Calculated properties

With GGA-PBE, we obtain for trigonal GaScNAs (P3m1) a hole mass (harmonic mean over directions) of 0.215 m_e, a shear modulus (Hill average) of 37.87 GPa, a Young's modulus (Hill average) of 99.22 GPa, an elastic constant C11 of 168.2 GPa and an elastic constant C12 of 76.94 GPa. Calculations on monoclinic Ge2Sn3SiN8 (Pm) ((100)-plane biaxial strain: -1.5%) with r²SCAN yield an electron effective mass of 0.22 m_e. Calculations on rhombohedral Sb ((10-10)-plane biaxial strain: -0.75%) with PET-OMat-S (machine-learned potential) yield a volume of 31.8 Å³/atom. In the lab, unstrained Sb (R-3m) shows a volume of 30.21 Å³/atom (299 K, diffraction). Calculations on tetragonal AlPO4 (I-4) ((001)-plane biaxial strain: -1.5%) with r²SCAN yield a lowest optical phonon at the zone centre (negative if imaginary) of 135.9 cm⁻¹. With GLLB-SC, we obtain for Li2W2O7 (P-1) (-2% biaxial strain in the (001) plane) a calculated band gap of 5.75 eV. Measurements on unstrained Li2W2O7 (P-1) find a band gap of 4.03 eV (powder, UV-Vis diffuse reflectance). Calculations on trigonal WMoSe3Te (P3m1) with vdW-DF-cx yield a volume of 21.5 Å³/atom. With RPBE, we obtain for nantokite (CuCl) (+2% [001] uniaxial strain, lateral dimensions fixed) an energy relative to the unstrained cell of 0.759 meV/atom and a uniaxial stress, positive in tension of 0.888 GPa. Calculations on Nb2W2As3P5 (Cm) with PET-OMat-S (machine-learned potential) yield a lowest optical phonon at the zone centre (negative if imaginary) of 80.17 cm⁻¹.